Computed values

InLiSe (P4/mmm) by WC → mean density of states in a window of roughly ±0.2 eV centred on EF 0.331 states/eV per atom
orthorhombic CsNaCd₈Sb₆ (Pmmm) by DFT-PBE → cell volume per atom 32.0 Å³ per atom
monoclinic In₂O₃ (C2/m), (100) biaxial strain, ε = -1% by r²SCAN+D4 (remark: doubtful) → hole effective mass (harmonic mean over directions) 3.313 m_e
hexagonal BaAu₅ (P6/mmm), ε = +4.5% along [11̄00], all other strain components zero by DFT-r2SCAN → average distance from each atom to its closest neighbor 2.938 angstrom, d_min(Au–first shell) 2.842 angstrom, maximum distance from Au to its first-shell neighbors 3.012 angstrom
rhombohedral PdAu (R3̄m), (0001) biaxial strain, ε = -0.5% by DFT-PBEsol → cell volume per atom 15.6 Å³ per atom
hexagonal CaHBr (P6₃/mmc) by DFT-PBE → density ρ 3.437 g/cm3, average distance from each atom to its closest neighbor 2.560 angstrom, lattice parameter a 3.921 angstrom, lattice constant c 8.781 angstrom, average Br-site bond length (12 nearest neighbors) 3.153 angstrom [observed: CaHBr (PbClF type, P4/nmm): density = 3.38 g/cm³ (298 K)]
rhombohedral PbMgSeTe (R3m) by MACE-MPA-0 (machine-learned potential) → lowest Γ-point phonon frequency excluding acoustic modes (imaginary reported as negative) 52.16 1/cm
rhombohedral Cu₂TaNbO₆ (R3) by GW (G0W0@PBE) → calculated lowest direct band-gap energy E_dir 1.036 eV
cubic double perovskite Ba₂MgWO₆, (001) biaxial strain, ε = -1.6% by DFT-PBEsol → cell volume per atom 12.9 Å³ per atom [observed: unstrained Ba2MgWO6 (Fm-3m): volume = 13.32 Å³/atom (diffraction)]
hexagonal In₂GaAlO₆ (P6̄m2), 9 GPa by DFT-PBE → lowest Γ-point phonon frequency excluding acoustic modes (imaginary reported as negative) 88.46 1/cm
monoclinic TiPt₂NiSi₄ (Pm) by DFT-PBE → mean density of states in a window of roughly ±0.2 eV centred on EF 0.574 states/eV per atom
tetragonal ordered Zr₀.₅Hf₀.₅Se₂ (P4̄m2) by HSE06@PBE → calculated Eg 1.11 eV